Computed values

DFT-r2SCAN predicts that C1 Nb2 Ti1 [No. 166] has a computed Eg of 0.00 eV.
DFT-r2SCAN predicts that cubic BaTiO3 (under uniaxial strain of +2% in the [111] direction) has a harmonic average of the effective mass of holes over crystal directions of 1.166 m₀, a strain energy of 4.806 meV/atom and an axial stress under uniaxial loading (tensile positive) of 6.219 GPa.
mBJ gives Al1 In1 Sb2 [No. 115] (under uniaxial strain of +0.5% in the [100] direction) (remark: doubtful) a conduction-band effective mass of 0.08 m₀.
DFT (LDA) predicts that Ge1 O2 Pb1 [No. 36] (remark: doubtful) has a harmonic average of the effective mass of holes over crystal directions of 1.970 m₀.
MACE-MPA-0 (machine-learned potential) gives alpha-quartz GeO2 [P3221] an energy relative to the Pbcn phase of -40.85 meV/atom.
DFT (LDA) gives TiO2-II [Pbcn] (+1% uniaxial strain along [001]) an a of 4.485 Å, a lattice parameter b of 5.434 Å, a c of 4.902 Å, a mass density of 4.439 g cm⁻³, a mean distance to the closest neighbouring atom of 1.866 Å and a shortest bond length from O to its first coordination sphere of 1.866 Å. Experimentally, TiO2 (Pbcn) has a = 4.531, b = 5.501, c = 4.906 Å (powder, on the paper's own axes). Experimentally, unstrained TiO2 (α-PbO2 type, orthorhombic, Pbcn) has a density of 4350 kg/m³ (theoretical (X-ray) density).
PBE+D3 gives Ga1 Pb1 [No. 12] an electronic density of states near the Fermi level (within about 0.2 eV) of 0.413 states/eV per atom and a ⟨vF⟩ of 11.29 10⁵ m/s.
DFT-r2SCAN predicts that Ga1 Se1 Te1 Tl1 [No. 127] has a conduction-band effective mass of 0.50 m₀.
optB86b-vdW gives Au2 Pb1 S3 [No. 9] (under uniaxial strain of +0.5% in the [010] direction) a computed smallest valence-to-conduction band gap at the same k-point of 0.329 eV.
SevenNet-l3i5 (machine-learned potential) predicts that LiRh [P-6m2] has an atomic volume of 13.6 Å³/atom.
DFT (LDA) gives As1 Bi1 Ca2 K2 [No. 99] a lowest ω_opt(Γ) (< 0 if imaginary) of 42.30 cm⁻¹.
DFT-PBE predicts that hexagonal close-packed Rh (under uniaxial strain of +0.8% in the [11-20] direction) has a lowest ω_opt(Γ) (< 0 if imaginary) of 148.6 cm⁻¹.
PBEsol0 predicts that As1 Br1 Cd2 [No. 156] (keeping the Cd2AsI lattice) has a computed Eg of 0.57 eV.
DFT-PBE gives Ca1 Cu2 O2 [No. 141] a lowest ω_opt(Γ) (< 0 if imaginary) of -27.26 cm⁻¹, an average ε∞ of 6.410 and a direction-averaged n(0) of 2.532.
DFT (LDA) predicts that α-quartz SiO2 [No. 154] (-0.8% (0001) biaxial strain) has an a of 4.813 Å, a c of 5.359 Å, a mass density of 2.784 g cm⁻³, a mean distance to the closest neighbouring atom of 1.602 Å, a shortest bond length from O to its first coordination sphere of 1.602 Å and a maximum distance from O to its first-shell neighbors of 1.608 Å. Experimentally, unstrained SiO2 (α-quartz, P3121) has a = 4.91, c = 5.41 Å. Experimentally, unstrained SiO2 (β-quartz (low-temperature, trigonal), P3121) has a density of 2.65 g/cm³ (298 K).
MS2 gives Al1 Cu1 Ir1 [No. 216] an atomic volume of 14.8 Å³/atom.